Calculations on a 2D form of Hf2 Se6 Ti1 (-1% uniaxial strain along a shortest lattice vector) with r²SCAN yield a cell length a of 3.671 Å, a unit cell dimension b of 19.28 Å, a ⟨dNN⟩ of 2.611 Å, an out-of-plane distance between the outermost atoms of 3.158 Å, a shortest Hf–neighbor distance in the first coordination shell of 2.645 Å and a distance from hafnium to the furthest atom in its first coordination sphere of 2.685 Å.
With PBEsol, we obtain for orthorhombic Al6 Ru3 Ti1 (space group #38) (at 5 GPa) a cell length a of 4.314 Å, a unit cell dimension b of 4.310 Å, a cell parameter along the c axis of 14.64 Å, a ρ of 6.258 g/cm^3 and a ⟨dNN⟩ of 2.543 Å.
Calculations on a 2D form of Ag1 B1 P2 S6 with PBE yield a cell length a of 5.547 Å, a unit cell dimension b of 12.21 Å, a ⟨dNN⟩ of 2.047 Å, an out-of-plane distance between the outermost atoms of 3.573 Å, a shortest P–neighbor distance in the first coordination shell of 1.979 Å and a distance from phosphorus to the furthest atom in its first coordination sphere of 2.191 Å.
Experimentally, Hg3S2Cl2 (I213) at ambient pressure has a = 8.94 Å (Guinier powder X-ray diffraction) and a density of 6.8 g/cm³ (single crystal). Calculations on α-Hg3S2Cl2 (at 4 GPa) with PBE yield a cell length a of 8.819 Å, a ρ of 7.136 g/cm^3, a ⟨dNN⟩ of 2.537 Å, a shortest S–neighbor distance in the first coordination shell of 2.429 Å, a distance from sulfur to the furthest atom in its first coordination sphere of 2.429 Å and a dilatation ΔV/V of -11.98 %.
With PBEsol, we obtain for MgZrRuIn (space group P4mm) (+3% uniaxial strain along [110]) a cell length a of 3.321 Å, a cell parameter along the c axis of 6.854 Å, a ρ of 7.284 g/cm^3, a ⟨dNN⟩ of 2.786 Å, a shortest Ru–neighbor distance in the first coordination shell of 2.691 Å and a distance from ruthenium to the furthest atom in its first coordination sphere of 2.852 Å.
Calculations on trigonal Se2 Ta1 Te2 W1 (space group #156) (+0.75% biaxial strain in the (0001) plane) with PBE+D3(BJ) yield a cell length a of 3.453 Å, a cell parameter along the c axis of 26.41 Å, a ρ of 9.475 g/cm^3, a ⟨dNN⟩ of 2.650 Å, a shortest W–neighbor distance in the first coordination shell of 2.559 Å and a distance from tungsten to the furthest atom in its first coordination sphere of 2.723 Å.
Calculations on orthorhombic Eu2 Ge5 N8 (space group #31) with PBE+U yield a cell length a of 6.069 Å, a unit cell dimension b of 7.084 Å and a cell parameter along the c axis of 10.01 Å.
Calculations on TiTaSi2 (space group P-6m2) (+1.2% uniaxial strain along [001]) with PBEsol yield a cell length a of 2.924 Å, a cell parameter along the c axis of 8.250 Å, a ρ of 7.809 g/cm^3, a ⟨dNN⟩ of 2.647 Å, a shortest Ti–neighbor distance in the first coordination shell of 2.634 Å and a distance from titanium to the furthest atom in its first coordination sphere of 2.924 Å.